- kaliochalcite (KH3Cu2S2O10): LDA+U net magnetization 0.11 Bohr magnetons per atom
- V2Au3Zn (P4/mmm): GGA-PBEsol net magnetization 0.00 Bohr magnetons per atom
- Co6PtPd (P4/mmm, No. 123): PBEsol+SOC net magnetization 1.37 Bohr magnetons per atom
- Hf3VSe8 (R-3m, No. 166): r2SCAN+D3(BJ) (remark: doubtful) net magnetization 0.10 Bohr magnetons per atom
- Fe2PtB2 (P4/mbm, No. 127), on the lattice of Fe2NiB2: PBEsol+SOC net magnetization 0.51 Bohr magnetons per atom
- WCo4Al (F-43m): GGA-PBEsol (remark: doubtful) net magnetization 0.24 Bohr magnetons per atom
- RaMoF6 (R-3m, No. 166): mBJ net magnetization 0.25 Bohr magnetons per atom
- Ni3Pt2Ag (Cm): r²SCAN net magnetization 0.50 Bohr magnetons per atom
- KNiRhCl6 (P312, No. 149): DFT-LDA net magnetization 0.22 Bohr magnetons per atom
- Co3Ni2 (P4/mmm, No. 123): vdW-DF-cx net magnetization 1.24 Bohr magnetons per atom; vs experiment: Co0.6Ni0.4 (alloy, Fm-3m): saturation moment per atom 1.33 μB
- 1T-vanadium(IV) selenide, at 1.5 GPa: GGA-PBEsol net magnetization 0.21 Bohr magnetons per atom
- CsIrF6 (R-3m, No. 166), -0.75% uniaxial strain along [0001]: vdW-DF-C09 net magnetization 0.25 Bohr magnetons per atom
- Ti2WMoCo8 (P3m1, No. 156): GGA-PBEsol net magnetization 0.40 Bohr magnetons per atom
- MnFe2Si (P4/mmm, No. 123), spins parallel: GGA-PBEsol net magnetization 0.75 Bohr magnetons per atom; vs experiment: MnFe2Si (Fm-3m): saturation moment per atom 0.625 μB (isothermal magnetization at 100 K)
- Hf3TiAu6 (Amm2): r²SCAN net magnetization 0.17 Bohr magnetons per atom
- NiGaSi2O6 (R3, No. 146): GGA-PBEsol net magnetization 0.11 Bohr magnetons per atom